Calculated properties

Crystal, Space group, System, Functional, Remark, Result, measured
RbKGd2S4, R-3m, temperature: 300, "Boltzmann equation in PET-OMat, on a structure that the potential relaxed and DFT didn't", -, "orientationally averaged κph at T = 300 K from the BTE with MLIP force constants 2.80 W/(m K); maximum directional lattice thermal conductivity κ_lat at T = 300 K (BTE with MLIP force constants) 3.53 W/(m K); smallest eigenvalue of κ_lat (ML potential, phonon BTE, T = 300 K) 1.36 W/(m K); lattice thermal conductivity anisotropy ratio κ_max/κ_min at 300 K (BTE, machine-learned potential) 2.59; κL,avg (300 K, isotopically pure, BTE, MLIP) 2.83 W/(m K); phonon ⟨Γ/ω⟩ at 300 K (MLIP, BTE) 2.17 %", -
HfTa3N4, P-6m2, -, r²SCAN, -, crystallographic density Dx 14.63 g/cm^3; formation energy with respect to competing phases 150 meV/atom; energy of cohesion 7.52 eV per atom; Fermi-level density of states 0.42 per eV per atom, -
cubic Na₅Cd₁₂In₁₂, No. 217, -, r²SCAN, -, volume 24.1 A^3/atom, -
Ca(OH)Br, P63mc, -, the Bethe-Salpeter equation (on r²SCAN's bands), -, BSE binding energy of the lowest singlet exciton 0.506 eV; energy separation from S1 to the first bright excitonic state 0.000 meV; offset above S1 of the lowest singlet exciton that is not optically dark 0.000 meV, -
orthorhombic Bi₂O₂(TeO₃), No. 39, -, DD-r²SCANH with spin-orbit coupling, -, calculated Eg 3.63 eV, band gap = 3.21 eV
tetragonal SrMgCoH₆, No. 129, -, r²SCAN, the magnetic order is undecided, total magnetic moment per atom 0.00 Bohr magnetons per atom, -
monoclinic ordered Ba₀.₅Ca₀.₅N₂, No. 12, -, DFT-LDA, -, incompressibility 86 GPa, -
Pb2YRuO6, C2/m, -, r²SCAN, -, E_f -1.87 eV per atom, -
orthorhombic ZnMn₂O₃, No. 44, -, r²SCAN+U, -, modulus of elasticity in shear 30 GPa; Young's modulus of elasticity 83 GPa, -
tetragonal AgHg₂AlTe₄, No. 121, temperature: 300, r²SCAN+rVV10, -, lattice thermal conductivity κL in the c direction at 300 K from the phonon BTE with the r2SCAN functional 0.43 W/(m K), -
hexagonal CsCu₃Se₃, No. 193, -, r²SCAN+rVV10, -, "smallest principal plasma frequency ħω_p 0.35 eV; plasma frequency anisotropy ωp,mid/ωp,max along the principal axes 1; solar-weighted absorptance of a planar surface 56 %; T_vis (daylight, 10 nm thick film) 94 %; −ε1/ε2 at 633 nm 0.00; reflectance at 633 nm 43 %", -
orthorhombic ordered In₀.₈Ga₀.₂N, No. 36, -, r²SCAN, -, crystallographic density Dx 6.80 g/cm^3; formation energy with respect to competing phases 16 meV/atom; energy of cohesion 3.83 eV per atom, -